Simulation summary

crystal	space group	method	remark	result	observed
MoGeSi	I4mm	r²SCAN	-	calculated energy gap 0.00 eV	-
langbeinite-type Rb2Mg2W3O12	-	r²SCAN	without LO-TO splitting	top zone-centre optical mode 998 1/cm	-
Ge1 N2 Sr1	I-42d	r²SCAN	-	hole effective mass in the heaviest direction 2.93 m₀; separation ΔE between the top valence band and the next lower band at the hole band edge 0.43 eV; minimum direct CB1–CB2 splitting near the CBM 0.79 eV; minimum splitting between the top two valence bands near the VBM 0.34 eV	-
NbO2F	P3m1	r²SCAN	-	calculated energy gap 2.76 eV	NbO2F (alloy, Pm-3m): band gap = 3.1 eV (diffuse reflectance)
Mg1 Pd1 Sr1	P-62m	r²SCAN	-	ΔEf -0.52 eV per atom	-
S1 Si1 Th1	I4/mmm	r2SCAN+rVV10	-	net magnetization 0.00 μB per atom	-
Ca3 Ge1 Se4	Pmn21	r2SCAN+rVV10	-	mass density 4.20 g/cm³; formation energy with respect to competing phases 34 meV/atom; E_coh 4.47 eV per atom	-
CaZnGaSiP	P3m1	r²SCAN	-	ΔEf -0.54 eV per atom	-